Simulation summary

Compound & Space group & Functional & Formation energy per atom [eV atom⁻¹] & experiment \\
\hline
lead germanide (PbGe$_{9}$) & R3m & MACE-MPA-0 (machine-learned potential) & 0.08 & - \\
La5Sb3 & P63/mcm & SevenNet-l3i5 (machine-learned potential) & -1.02 & formation enthalpy = -853.7 kJ/mol, or -1.106 eV/atom (300 K, direct-reaction isoperibol calorimetry) \\